- rhombohedral ScBr (space group No. 166): r²SCAN+D4 crystallographic density Dx 3.98 g/cm^3, energy relative to competing phases 30 meV atom⁻¹, DOS at EF 0.56 per eV per atom
- monoclinic Ba₂Cu₂ThTe₅ (space group No. 12): r²SCAN+rVV10 bulk modulus B0 40 GPa
- monoclinic ScVO₂(TeO₃)₂ (space group No. 14): r²SCAN phonon mean free path at 50% cumulative lattice thermal conductivity at room temperature (BTE, r2SCAN) 3.7 nm, Tr(κL)/3 of the isotopically pure material at room temperature (BTE, r2SCAN functional) 1.03 W m⁻¹ K⁻¹, relative weight of four-phonon processes in the scattering of heat-conducting phonons at room temperature (r2SCAN Boltzmann transport) 24.7 %, maximum directional lattice thermal conductivity at room temperature from the Boltzmann transport equation with r2SCAN 1.36 W m⁻¹ K⁻¹
- orthorhombic HfSnO₄ (space group No. 65): Boltzmann equation in r²SCAN off-diagonal fraction κOD/κL at room temperature (BTE, r2SCAN) 1.01 %, lattice thermal conductivity anisotropy ratio κ_max/κ_min at room temperature (BTE, r2SCAN) 1.84, lattice thermal conductivity along the least conductive direction at room temperature (BTE, r2SCAN) 25.41 W m⁻¹ K⁻¹, average phonon broadening relative to mode frequency at room temperature from the BTE with the r2SCAN functional 1.04 %, lattice thermal conductivity (κxx + κyy + κzz)/3 at room temperature (r2SCAN, BTE) 33.13 W m⁻¹ K⁻¹, direction-averaged κL (r2SCAN, 300 K, 20 nm grains) 9.63 W m⁻¹ K⁻¹
- orthorhombic Y₄Sb₃Te (space group No. 47): r²SCAN+rVV10 crystallographic density Dx 5.99 g/cm^3, energy relative to competing phases 2 meV atom⁻¹, atomisation energy per atom 5.02 eV/atom, DOS at EF 0.25 per eV per atom
- tetragonal La₄TaN₅ (space group No. 79): r²SCAN crystallographic density Dx 7.96 g/cm^3, atomisation energy per atom 6.26 eV/atom, DOS at EF 0.32 per eV per atom
- orthorhombic Mg₂CrGa₃ (space group No. 38): r²SCAN average volume per atom 17.6 A^3/atom
- Mg4ZnO5 (space group C2/m): Boltzmann equation in r²SCAN off-diagonal fraction κOD/κL at room temperature (BTE, r2SCAN) 4.58 %, lattice thermal conductivity anisotropy ratio κ_max/κ_min at room temperature (BTE, r2SCAN) 1.86, lattice thermal conductivity along the least conductive direction at room temperature (BTE, r2SCAN) 11.38 W m⁻¹ K⁻¹, average phonon broadening relative to mode frequency at room temperature from the BTE with the r2SCAN functional 1.41 %, Tr(κL)/3 (r2SCAN, T = 300 K) 16.25 W m⁻¹ K⁻¹
- tetragonal TiHg (space group No. 123): r²SCAN formation energy from the elements -0.13 eV/atom
- hexagonal ScSb (space group No. 194): r²SCAN+rVV10 average volume per atom 25.4 A^3/atom; vs measured: ScSb (Fm-3m): volume = 24.87 Å³/atom (diffraction)
- orthorhombic Sc₅Ge₂Te₂ (space group No. 64): r²SCAN+rVV10 average volume per atom 21.7 A^3/atom
- tetragonal Hf₂Pd₂Au (space group No. 139): r²SCAN calculated energy band gap 0.00 eV
- tetragonal Nb₅Si₃ (space group No. 140): r²SCAN rms electron velocity at the Fermi level 3.39 10⁵ m/s, plasma frequency for light polarized along a 3.07 eV, b-axis plasma frequency 3.07 eV, ħω_p,c 2.84 eV
- orthorhombic W₂Si (space group No. 70): r²SCAN spin polarization of the current (negative for minority spin) 0.00 %, lowest Drude plasma frequency in any crystal direction 2.72 eV, maximum directional plasma frequency ωp,max 3.95 eV, resistivity scaling figure of merit ρ0 × λ 18.8 10⁻¹⁶ Ω m², minimum ρλ over the transport axes 14.1 10⁻¹⁶ Ω m², worst-axis ρλ product 26.3 10⁻¹⁶ Ω m²
- Sr₂ZnGe₂O₇ melilite: r²SCAN+rVV10 formation energy from the elements -2.43 eV/atom
- tetragonal BaCaCu₂O₄ (space group No. 123): r²SCAN+U site magnetic moment (max.) 0.54 Bohr magnetons, magnetization 0.00 T, lowest energy among non-FM spin configurations, referenced to FM -125 meV per magnetic atom